MnZnTe₂ (R-3m, rhombohedral) by HSE06 => net spin moment 1.20 μB per atom
FePdCo2 (I4/mmm), +2.4% biaxial strain in the (001) plane by LDA => net spin moment 1.58 μB per atom
NbMoO5 (Amm2), -1% uniaxial strain along [001] by PBE => net spin moment 0.08 μB per atom
La6V23C (Fm-3m) by PBE => net spin moment 0.00 μB per atom
La2FeAlO6 (R-3), -1.2% uniaxial strain along [1-100] by PBEsol (remark: doubtful: the run may have ended in a false, metastable or unconverged electronic or spin state) => net spin moment 0.10 μB per atom
NaMnBi (P4/nmm, tetragonal), biaxially strained by +1.5% in the (110) plane by PBE => net spin moment 0.00 μB per atom
NiPd (R-3m, rhombohedral) by PBE => net spin moment 0.51 μB per atom
RuCo₅ (P-3m1, trigonal), biaxially strained by -3.6% in the (0001) plane by PBE => net spin moment 1.27 μB per atom
ordered NiCl₁.₅Br₀.₅ (C2/m, monoclinic) by LDA => net spin moment 0.67 μB per atom
Ba2MgIrO6 (Fm-3m) by PW91 => net spin moment 0.27 μB per atom
MnRu₂Co (Imm2, orthorhombic) by optB88-vdW => net spin moment 1.09 μB per atom
Sr₃MgCrO₆ (C2/c, monoclinic) by r2SCAN => net spin moment 0.18 μB per atom
CrCoI₄ (Cmmm, orthorhombic), at a pressure of 2 GPa by PBEsol => net spin moment 0.17 μB per atom
Li₈VO₆ (R-3, rhombohedral), biaxially strained by -1% in the (0001) plane by SCAN => net spin moment 0.07 μB per atom
Na2MnFeF6 (P4/mbm) by r2SCAN => net spin moment 0.00 μB per atom
CuCrO2 (C2/m), +1.6% uniaxial strain along [001] by PBEsol => net spin moment 0.00 μB per atom
Li2Ti2MnO7 (P21/m) by PBE+U => net spin moment 0.25 μB per atom
PdFe (R-3m) by r2SCAN => net spin moment 1.66 μB per atom [expt.: PdFe (alloy, Fm-3m): saturation moment per atom = 1.685 μB (magnetic induction)]
Mn3Se2Te (P3m1), on the lattice of Cu3Se2Te by PBE => net spin moment 1.57 μB per atom
NbCo (P-6m2, hexagonal) by PBEsol => net spin moment 0.32 μB per atom
Co3Sn2S2 (R-3m) by PBE+rVV10L+U => net spin moment 0.43 μB per atom [expt.: saturation moment per atom = 0.13 μB (shandite)]
MnCr₂Se₄ (C2/m, monoclinic) by PBEsol => net spin moment 0.16 μB per atom
WMo₂VSe₈ (P-6m2, hexagonal), (0001) in-plane biaxial strain of +1.5%, no out-of-plane cell relaxation by r2SCAN+rVV10 => net spin moment 0.08 μB per atom
Fe2W (P63/mmc) by PBE (remark: doubtful) => net spin moment 0.40 μB per atom
Fe₂PtPdNi₄ (Amm2, orthorhombic), ε_[001] = -1%, uniaxial by PBEsol => net spin moment 1.15 μB per atom
RbTi₂PCl₆ (P4/mmm, tetragonal), lattice parameters set to RbZr₂PCl₆ values by LDA => net spin moment 0.29 μB per atom
tetragonal PbVO₃, biaxially strained by +1.6% in the (110) plane by r2SCAN => net spin moment 0.20 μB per atom
NiP2GeSe6 (C2) by LDA => net spin moment 0.19 μB per atom
RbMnSb (P4/nmm, tetragonal), lattice parameters set to CsMnSb values by PBE => net spin moment 0.00 μB per atom
VNbSe4 (Pmma) by PBE => net spin moment 0.32 μB per atom
cubic SrRuO₃ (Pm-3m, cubic) by AM05 (remark: doubtful) => net spin moment 0.27 μB per atom [expt.: SrRuO3 (orthorhombic): saturation moment per atom = 0.28 μB (low temperature)]
TiCoAl₂ (Fm-3m, cubic), lattice parameters set to FeCoAl₂ values by r2SCAN => net spin moment 0.36 μB per atom